| Formula | Symmetry | Case | Functional | Remark | Result | experiment |
|---|---|---|---|---|---|---|
| 1T-HfSe$_2$ | - | - | r2SCAN+D3(BJ) | - | mean lattice thermal conductivity at 300 K 8.462 W/(m K); lattice thermal conductivity across the c axis at 300 K 11.73 W/(m K); mean lattice thermal conductivity at 300 K with a single isotope of each element 8.553 W/(m K) | - |
| Li4ZnN2 | R-3m | - | r2SCAN | - | mean lattice thermal conductivity at 300 K 6.672 W/(m K); lattice thermal conductivity across the c axis at 300 K 5.703 W/(m K); lattice thermal conductivity along the c axis at 300 K 8.610 W/(m K); mean lattice thermal conductivity at 300 K with a single isotope of each element 6.852 W/(m K) | - |
| Hf$_2$N$_2$S | Immm | - | PET-MAD-S 1.6 (machine-learned potential) | - | mean lattice thermal conductivity at 300 K 16.33 W/(m K); mean lattice thermal conductivity at 300 K with a single isotope of each element 16.50 W/(m K) | - |
| Mg2NF | I41/amd | +1% biaxial strain in the (110) plane | PET-OMat-S (machine-learned potential) | - | mean lattice thermal conductivity at 300 K 11.85 W/(m K); lattice thermal conductivity across the c axis at 300 K 13.22 W/(m K); lattice thermal conductivity along the c axis at 300 K 9.102 W/(m K); mean lattice thermal conductivity at 300 K with a single isotope of each element 12.05 W/(m K) | - |
| CdHgZnSe3 | Cm | - | PBEsol | doubtful: differences from other cells or methods may come from unequal k-meshes, smearings or other settings | mean lattice thermal conductivity at 300 K 1.995 W/(m K); mean lattice thermal conductivity at 300 K with a single isotope of each element 2.006 W/(m K) | - |
| HgZn$_2$S$_3$ | Imm2 | - | PET-OMAD-S+D3(BJ) (machine-learned potential) | - | mean lattice thermal conductivity at 300 K 4.455 W/(m K); mean lattice thermal conductivity at 300 K with a single isotope of each element 4.547 W/(m K) | - |
| 3C-AlN | - | - | r2SCAN | - | mean lattice thermal conductivity at 300 K 314.9 W/(m K); mean lattice thermal conductivity at 300 K with a single isotope of each element 315.5 W/(m K) | AlN (P63mc): thermal conductivity = 285 W/(m K) (300 K) |
| ordered Mg$_{0.5}$Cd$_{0.25}$Zn$_{0.25}$O | R$\bar{3}$m | at 5 gigapascals | PET-OMat-S (machine-learned potential) | - | mean lattice thermal conductivity at 300 K 7.500 W/(m K); lattice thermal conductivity across the c axis at 300 K 8.708 W/(m K); lattice thermal conductivity along the c axis at 300 K 5.085 W/(m K); mean lattice thermal conductivity at 300 K with a single isotope of each element 7.674 W/(m K) | - |
| MgHfO$_3$ | R3c | - | PET-OMat-S (machine-learned potential) | - | mean lattice thermal conductivity at 300 K 10.04 W/(m K); lattice thermal conductivity across the c axis at 300 K 9.664 W/(m K); lattice thermal conductivity along the c axis at 300 K 10.80 W/(m K); mean lattice thermal conductivity at 300 K with a single isotope of each element 10.11 W/(m K) | - |
| Cu2HgSnTe4 | I-42m | - | PBEsol | doubtful | mean lattice thermal conductivity at 300 K 3.003 W/(m K); lattice thermal conductivity across the c axis at 300 K 3.247 W/(m K); mean lattice thermal conductivity at 300 K with a single isotope of each element 3.030 W/(m K) | thermal conductivity = 1.1 W/(m K) (295 K, less the electrons' part, lattice part) |
| LiO | P-6m2 | at 8 GPa | PBEsol | doubtful | mean lattice thermal conductivity at 300 K 11.40 W/(m K); lattice thermal conductivity along the c axis at 300 K 13.03 W/(m K); mean lattice thermal conductivity at 300 K with a single isotope of each element 11.50 W/(m K) | - |
| half-Heusler TiCoSb | F$\bar{4}$3m | - | PET-MAD-S 1.6 (machine-learned potential) | - | mean lattice thermal conductivity at 300 K 25.23 W/(m K); mean lattice thermal conductivity at 300 K with a single isotope of each element 25.94 W/(m K) | thermal conductivity = 12 W/(m K) (300 K) |